Task: estimate the r2SCAN result for the (100) surface of B19 WIr in Pmma (11.1 Å film).
Answer: vacuum work function 5.1 eV

Q: What does LDA give for the (001) surface of delta′-Ti2N in I41/amd (6.7 Å film)?
A: The vacuum work function is 3.7 eV.

Task: estimate the LDA result for the (11-20) facet of hexagonal MnTe (manganese(II) telluride) in P6₃/mmc (6.1 Å thick film).
Answer: vacuum work function 4.6 eV
When MnTe (P63mc) is measured, the work function is 4.2 eV (film, UPS).

Task: estimate the PBE result for the (101) facet of L10 MnGa (10.9 Å thick film).
Answer: vacuum work function 4.5 eV

Q: What does r2SCAN give for the (11-20) facet of hexagonal ordered Zr₀.₅Ti₀.₅N in P-6m2 (9.1 Å thick film)?
A: The vacuum work function is 3.6 eV.

Task: estimate the PBE result for the (100) surface of Ru2CSi in P21 (8.8 Å film).
Answer: vacuum work function 4.2 eV

Task: estimate the rSCAN result for the (10-10) facet of trigonal CuAl₃ in P-3m1 (9.7 Å thick film).
Answer: vacuum work function 4.2 eV

Task: estimate the LDA result for the (11-20) surface of PtNiAl3 in P3m1 (4.1 Å film).
Answer: vacuum work function 4.9 eV

Q: What does PBE give for the (010) facet of orthorhombic FeSb₂ (iron diantimonide) in Pnnm (12.9 Å thick film) (remark: doubtful)?
A: The vacuum work function is 4.6 eV.

Q: What does LDA give for the (11-20) facet of hexagonal HfWN₂ in P-6m2 (5.5 Å thick film)?
A: The vacuum work function is 3.8 eV.

Task: estimate the vdW-DF-C09 result for the (10-10) facet of rhombohedral RhCo in R-3m (6.1 Å thick film).
Answer: vacuum work function 4.6 eV

Q: What does PBE give for a two-dimensional crystal of monoclinic PdTaNbSe₆ in Cm (2L)?
A: The vacuum work function is 5.2 eV.

Q: What does RPBE give for a thin (010)-oriented layer of CoB (cobalt monoboride) (thickness ~11 Å, C replacing the outermost B atoms) (remark: doubtful)?
A: The vacuum work function is 4.2 eV.

Q: What does PBE+D3 give for the (0001) facet of 4H-copper in P6₃/mmc (14.7 Å thick film)?
A: The vacuum work function is 4.8 eV.
Measurements on Cu (fcc, Fm-3m) find a work function of 4.65 eV (polycrystal, photoelectric).

Task: estimate the PBEsol result for the (110) surface of LiRhAl2 in Fm-3m (10.6 Å film).
Answer: vacuum work function 4.4 eV

Task: estimate the PBEsol result for the (100) surface of SrPd2P2 in I4/mmm (8.4 Å film).
Answer: vacuum work function 3.8 eV

Task: estimate the PBEsol result for the (11-20) surface of TaNbC2 in P-6m2 (9.2 Å film).
Answer: vacuum work function 4.0 eV

Task: estimate the LDA result for a two-dimensional crystal of rhombohedral TlGaGe₂Te₂ in R3m (2L) (remark: doubtful).
Answer: vacuum work function 5.0 eV

Task: estimate the PBEsol result for a two-dimensional crystal of trigonal VSSe in P3m1 (3L) (remark: doubtful).
Answer: vacuum work function 5.0 eV

Q: What does PBEsol give for the (10-10) facet of δ′-niobium mononitride in P6₃/mmc (10.2 Å thick film)?
A: The vacuum work function is 3.8 eV.
In the lab, NbN (phase not stated) shows a work function of 3.92 eV.

Task: estimate the PBEsol result for the (100) facet of monoclinic NbWSi₄ in C2/m (16.0 Å thick film).
Answer: vacuum work function 4.3 eV

Q: What does PBE give for the (100) facet of B27 titanium monosilicide (9.8 Å thick film)?
A: The vacuum work function is 3.0 eV.

Task: estimate the PBE result for the (11-20) facet of trigonal AuNiPdSn in P3m1 (4.0 Å thick film).
Answer: vacuum work function 4.6 eV

Task: estimate the PBE result for the (11-20) surface of AuCuSn2 in P-3m1 (6.5 Å film).
Answer: vacuum work function 4.3 eV

Q: What does r2SCAN give for the (100) facet of tetragonal YTaGa₆ in I4mm (8.0 Å thick film) (remark: doubtful: the cells may differ in a second way, such as a distortion that only some of them made, so their differences needn't come from the stated change)?
A: The vacuum work function is 4.2 eV.

Task: estimate the PBE result for the (010) facet of orthorhombic HfMoSi in Pnma (6.9 Å thick film).
Answer: vacuum work function 3.5 eV

Q: What does r2SCAN give for the (001) facet of B1 scandium monoselenide (16.2 Å thick film)?
A: The vacuum work function is 3.2 eV.

Task: estimate the rev-vdW-DF2 result for a sheet of Mo2ReS3Se3 in Cm (2 layers) (remark: doubtful).
Answer: vacuum work function 4.4 eV

Task: estimate the PBE result for the (10-10) facet of trigonal NiPd in P-3m1 (9.3 Å thick film).
Answer: vacuum work function 5.0 eV

Q: What does PBEsol give for the (111) facet of L12 Cu₃Au in Pm-3m (8.6 Å thick film) (remark: doubtful: the k-mesh, or the interpolation on it, may be too coarse)?
A: The vacuum work function is 5.0 eV.

Task: estimate the PBE result for a thin (111)-oriented layer of AuBi₂ (thickness ~8 Å, Sn replacing the outermost Bi atoms).
Answer: vacuum work function 4.0 eV

Task: estimate the WC result for the (110) facet of tetragonal HfPtBi in I4mm (12.1 Å thick film).
Answer: vacuum work function 4.0 eV